{"formula": "VBC", "sg": "P-6m2, #187", "case": "ε_biax = -1.2% in the (11-20) plane", "xc": "DFT-LDA", "strain normal to the (11-20) plane [%]": 0.839}
{"formula": "ordered CdS0.5Se0.5", "sg": "R3m, #160", "xc": "DFT (r2SCAN)", "volume [Å³ per atom]": 27.1}
{"formula": "SnWO5", "sg": "I4mm, #107", "xc": "PET-OMat-S (machine-learned potential)", "lowest optical phonon at the zone centre (negative if imaginary) [cm⁻¹]": -148.2}
{"formula": "ordered Ca0.5Ba0.5HfO3", "sg": "Amm2, #38", "xc": "DFT (PBEsol)", "energy of formation [eV per atom]": -3.46}
{"formula": "BiVN2F2", "sg": "Cmmm", "xc": "hybrid DFT (HSE06)", "calculated band gap [eV]": 0.00}
{"formula": "TaW3", "sg": "R-3m", "xc": "DFT (PBEsol)", "lattice constant a [Å]": 5.557, "lattice constant c [Å]": 22.28, "density [g/cm³]": 18.38, "mean distance to the nearest neighbour [Å]": 2.770}
{"formula": "Ge3Si7", "sg": "Imm2", "case": "at 6 GPa", "xc": "DFT (PBEsol)", "lattice constant a [Å]": 3.811, "lattice constant b [Å]": 3.814, "lattice constant c [Å]": 26.89, "density [g/cm³]": 3.521, "mean distance to the nearest neighbour [Å]": 2.322, "shortest distance from Si to its first shell of neighbours [Å]": 2.311}
{"formula": "TiTaAl2", "sg": "P2/m, #10", "xc": "DFT (PBE)", "density of states within about 0.2 eV of the Fermi level [states/eV per atom]": 0.899, "mean Fermi velocity [10⁵ m/s]": 2.839}
{"formula": "BaAl2SnO6", "sg": "P4/mmm, #123", "xc": "MACE-MPA-0 (machine-learned potential)", "volume [Å³ per atom]": 11.3}
{"formula": "AgCuSn2", "sg": "P4mm, #99", "xc": "PET-OMat-S (machine-learned potential)", "remark": "doubtful: it includes the strain energy of another functional's geometry", "energy of formation [eV per atom]": 0.07}
{"formula": "MgCdZn2S4", "sg": "P3m1", "case": "-1% uniaxial strain along [0001]", "xc": "DFT (PBE)", "mean electron mass [electron masses]": 0.18}
{"formula": "TiMo2PtTe8", "sg": "Pmm2", "xc": "DFT-LDA", "density of states within about 0.4 eV of the Fermi level [states/eV per atom]": 0.274}
{"formula": "ordered W0.5Mo0.5N", "sg": "P63/mmc, #194", "case": "ε_biax = -0.8% in the (0001) plane", "xc": "DFT (PBEsol)", "lattice constant a [Å]": 2.809, "lattice constant c [Å]": 11.48, "density [g/cm³]": 13.03, "mean distance to the nearest neighbour [Å]": 2.153, "shortest distance from W to its first shell of neighbours [Å]": 2.191, "longest distance from W to its first shell of neighbours [Å]": 2.191}
{"formula": "α-Si3N4", "sg": "P31c", "case": "-1% biaxial strain in the (11-20) plane", "xc": "HSE06+D4", "calculated smallest direct gap [eV]": 6.055, "measured": "unstrained Si3N4 (P31c): optical gap = 5.6 eV (powder, diffuse reflectance edge)"}
{"formula": "NiSi (nickel monosilicide)", "sg": "Pmmn, #59", "case": "+1.5% equibiaxial strain in (001), other strain components zero", "xc": "DFT (PBE)", "lowest optical phonon at the zone centre (negative if imaginary) [cm⁻¹]": 164.9}
{"formula": "VSe2", "case": "sheet", "xc": "hybrid DFT (HSE06)", "remark": "doubtful: this k-mesh is coarse for a metal", "work function [eV]": 4.87}
{"formula": "Mg5ZnO6", "sg": "P4/mmm, #123", "xc": "HSEsol", "calculated band gap [eV]": 4.64}
{"formula": "MnFe2Ni2", "sg": "P4/mmm", "case": "-2.25% uniaxial strain along [001]", "xc": "DFT (PBE)", "remark": "doubtful", "volume [Å³ per atom]": 11.4}
{"formula": "Mn3GaN", "sg": "Pm-3m", "case": "+3.6% shear strain between [110] and [001]", "xc": "DFT (PBE)", "density of states within about 0.2 eV of the Fermi level [states/eV per atom]": 0.720, "spin polarisation near the Fermi level [%]": -29.35, "largest spin moment on one atom [μB]": 1.054, "energy relative to the unstrained cell [meV/atom]": 4.980, "shear stress [GPa]": 4.124, "measured": "unstrained Mn3GaN (cubic, Pm-3m): ordered moment = 2.34 μB (for Mn, 4.2 K)"}
{"formula": "ordered MgGa0.5Al1.5O4", "sg": "C2/m, #12", "case": "ε_biax = -1.6% in the (100) plane", "xc": "DFT (PBE)", "mean electron mass [electron masses]": 0.34}
{"formula": "GaP (gallium monophosphide)", "sg": "R-3m, #166", "case": "ε_biax = +1% in the (11-20) plane", "xc": "AM05", "volume [Å³ per atom]": 21.0, "measured": "unstrained GaP (F-43m): volume = 20.24 Å³/atom (diffraction)"}
{"formula": "CaI2 (calcium diiodide)", "sg": "P42/mnm, #136", "xc": "DFT (r2SCAN)", "calculated band gap [eV]": 3.82, "measured": "CaI2 (P-3m1): band gap = 6.0 eV"}
{"formula": "Pt6GeSb", "sg": "I4mm, #107", "xc": "DFT (PBE)", "density of states within about 0.2 eV of the Fermi level [states/eV per atom]": 0.688}
{"formula": "Ir6Pt", "sg": "R-3m, #166", "case": "ε = +1% along [0001], all other strain components zero", "xc": "PET-OMat-S (machine-learned potential)", "energy relative to the unstrained cell [meV/atom]": 2.531, "uniaxial stress, positive in tension [GPa]": 5.487}